DFT results

When C20H20S2 [No. 2] (at 2 GPa) is calculated with HISS (remark: doubtful), the harmonic mean of the directional hole effective masses is 1.802 m_0.

When Cd2MgS2Se [Imm2] is calculated with r2SCAN meta-GGA, the harmonic mean of the directional hole effective masses is 0.497 m_0.

When C7H3ClN2O2 [No. 2] (at 1.5 GPa) is calculated with r2SCAN+D3(BJ)-ATM (remark: doubtful), the harmonic mean of the directional hole effective masses is 3.795 m_0.

We ran GLLB-SC on HgAlInS2Te2 [C2] and found that its harmonic mean of the directional hole effective masses is 0.364 m_0.

When Sb8Se5STe6 [Cm] (+3% uniaxial strain along [100], other dimensions held) is calculated with r2SCAN+D3(BJ), the harmonic mean of the directional hole effective masses is 0.480 m_0, the E(ε) − E(0) is 2.252 meV atom⁻¹ and the uniaxial stress (tension positive) is 0.802 GPa.

We ran mBJ on HfMgSi2O7 [No. 5] (remark: doubtful) and found that its harmonic mean of the directional hole effective masses is 3.211 m_0.

When GeI3F [Pnma] (at 4.5 GPa) is calculated with rVV10, the harmonic mean of the directional hole effective masses is 0.630 m_0.

When sodium monouranate (Na2UO4) [No. 139] is calculated with DFT (PBEsol), the harmonic mean of the directional hole effective masses is 3.865 m_0.

When carbon dioxide phase III is calculated with mBJ, the harmonic mean of the directional hole effective masses is 4.956 m_0.

We ran HSE06 hybrid DFT on C6H18Cr2N12 [No. 148] (+0.8% uniaxial strain along [1-100]) (remark: doubtful) and found that its harmonic mean of the directional hole effective masses is 6.312 m_0.

When orthorhombic magnesium silicon nitride (at 6 GPa) is calculated with LAK, the harmonic mean of the directional hole effective masses is 1.450 m_0 and the median photon energy hν for optical transitions is 10.70 eV.

We ran r2SCAN+rVV10 on ScSb3Se4Te2 [Cm] (-3% uniaxial strain along [010]) and found that its harmonic mean of the directional hole effective masses is 0.588 m_0.

We ran LAK on bismuth oxyselenide (Bi2O2Se) [No. 139] (+1.5% uniaxial strain along [100], other dimensions held) and found that its harmonic mean of the directional hole effective masses is 0.568 m_0, its E(ε) − E(0) is 1.917 meV atom⁻¹ and its uniaxial stress (tension positive) is 2.269 GPa. In the lab, unstrained Bi2O2Se (I4/mmm) shows a hole mass of 2.41 m_e (single crystal, longitudinal, ARPES).

We ran TPSS on Rh3Li2NaS6 [No. 148] and found that its harmonic mean of the directional hole effective masses is 1.365 m_0.

When LiH3N3C3Se3Cl [No. 160] is calculated with DFT (PBEsol), the harmonic mean of the directional hole effective masses is 1.021 m_0.

We ran DFT-LDA on CdMgLi2Sb2 [No. 115] and found that its harmonic mean of the directional hole effective masses is 0.154 m_0, its GH is 26.85 GPa, its Young's modulus E in the Hill approximation is 67.19 GPa, its C11 is 85.04 GPa and its C12 is 20.55 GPa.